* monoclinic BiIn3Se6 (P21/m), (010)-oriented surface, 8.3 Å thick film: LDA ionization energy 5.82 eV
* monoclinic Ca3Al2Si2 (C2/m): HSE06 density of electronic states g(E) within roughly 0.4 eV on either side of the Fermi level 0.236 states/eV per atom
* Y4CNS2 (P2/m): HISS density of electronic states g(E) within roughly 0.4 eV on either side of the Fermi level 0.199 states/eV per atom
* tetragonal V5S4 (I4/m): MACE-MPA-0 (machine-learned potential) volume per atom 14.1 Å^3/atom; vs experiment: volume = 14.47 Å³/atom (diffraction)
* cubic YZrZn4 (F-43m), neutral zinc vacancy, 24-atom supercell, elemental reference states: r2SCAN+SOC formation energy E_f 1.71 eV
* monoclinic TlNbOF4 (C2), zirconium on the niobium site, 1 out of 4: PBEsol lattice parameter a 11.87 Å, cell parameter along the b axis 3.952 Å, lattice constant c 7.579 Å, average bond length at the dopant site (6 nearest neighbors) 2.043 Å, atomic volume change ΔΩ/Ω0 -4.146 %
* rhombohedral FrRhF6 (R-3), chlorine on the fluorine site, 1 out of 18: SCAN+rVV10 total spin magnetic moment of the cell 6 Bohr magnetons, largest atomic spin magnetic moment 1.238 Bohr magnetons
* rhombohedral Ga4Al2N3As3 (R3): SevenNet-l3i5 (machine-learned potential) E_form -0.28 eV atom⁻¹
* orthorhombic AgAlSnSe4 (Imma): HSE06 calculated largest eigenvalue gap in the neighborhood of the Fermi level 0.717 eV, calculated highest occupied to lowest unoccupied eigenvalue gap 0.717 eV; vs experiment: AgAlSnSe4 (tetragonal): band gap = 1.85 eV
* orthorhombic FeCoPt4Ni6 (Immm): r2SCAN volume per atom 12.5 Å^3/atom
* hexagonal VNiP (P-62m): AM05 density of electronic states g(E) within roughly 0.4 eV on either side of the Fermi level 0.935 states/eV per atom
* HfZr6C2N5 (Imm2), O substituting for N (site 4 of 5), 1 in 10: HSE06 density of electronic states g(E) within roughly 0.4 eV on either side of the Fermi level 0.226 states/eV per atom
* cubic magnesium silicide, tin on the silicon site, 1 out of 16: SevenNet-0 (machine-learned potential) substitution energy E_sub -0.11 eV
* Ni2CuAl (Pmmm): PBEsol lowest zone-centre optic mode frequency (negative when imaginary) 178.1 cm⁻¹
* rhombohedral Y3Se2 (R-3m), neutral yttrium vacancy (3-fold site), 35-atom supercell: rMS-RPBEl density of electronic states g(E) within roughly 0.4 eV on either side of the Fermi level 0.706 states/eV per atom
* monoclinic LaY5As6 (C2/m): BEEF-vdW density of electronic states g(E) within roughly 0.4 eV on either side of the Fermi level 0.120 states/eV per atom